| Compound | Space group | Functional | Result | measured |
|---|---|---|---|---|
| Li₂PbGeS₄ | I4̄2m | r2SCANh | atomic volume 20.8 Å³/atom | - |
| NaCuSe | P4/nmm | optB86b-vdW | E_f -0.61 eV atom⁻¹ | - |
| Rb₃BiBr₆ | R3 | r2SCAN+rVV10 | atomic volume 40.7 Å³/atom | - |
| CsNaV2O6 | I4/m | r2SCAN | magnetic moment per atom 0.00 Bohr magnetons per atom | - |
| CsFeSe₂ | C2/c | HSE06 | magnetic moment per atom 0.00 Bohr magnetons per atom | - |
| CdMnS₂ | R3m | r2SCAN+rVV10 | E_f -0.92 eV atom⁻¹ | - |
| Mg₄HgS₅ | C2/m | r2SCAN+rVV10 | magnetic moment per atom 0.00 Bohr magnetons per atom | - |
| LiGeBO4 | I-4 | r2SCAN+U | magnetic moment per atom 0.00 Bohr magnetons per atom | - |
| Ag₂MnF₆ | P3̄m1 | HSE06 | calculated band gap 3.67 eV | - |
| K₃AlH₆ (potassium hexahydridoaluminate) | P2₁/c | HSE06 | calculated band gap 3.98 eV | - |
| elpasolite-type K₂NaGaF₆ | Fm3̄m | r2SCAN | magnetic moment per atom 0.00 Bohr magnetons per atom | - |
| Mn₂VOF₅ | P1 | r2SCAN+U | calculated min. direct gap 1.82 eV | - |
| InAlP₂ | I4̄2d | HSE06 | calculated band gap 2.35 eV | Al0.5In0.5P (alloy, F-43m): smallest direct gap 2.69 eV (film, 5 K) |
| SrCa₃S₄ | Pm3̄m | an optimally tuned hybrid (PBE-based, with a spin-orbit correction) | min. direct gap minus E_g (optimally tuned hybrid DFT) 0.00 eV | - |
| BaReO4Cl | Pmn21 | r2SCAN+rVV10 | magnetic moment per atom 0.00 Bohr magnetons per atom | - |
| Cs4Mn2PdF12 | I41/amd | r2SCAN+U | magnetic moment per atom 0.00 Bohr magnetons per atom | - |